First-principles data

| Crystal | Symmetry | Case | Functional | Calculated bandgap energy [eV] | experiment |
|---|---|---|---|---|---|
| monoclinic CdHgSe2 | Cm | - | TASK | 0.76 | - |
| monoclinic Rb2SiGeH6 | Pm | - | SCAN+rVV10 | 2.36 | - |
| MgHgS2 | R-3m | +1% biaxial strain in the (0001) plane, other dimensions held | LDA | 1.45 | - |
| monoclinic SnTiO3 | P2_1/m | -2.4% biaxial strain in the (010) plane | LDA+U | 2.20 | unstrained SnTiO3 (R-3): band gap = 1.82 eV (powder, diffuse reflectance) |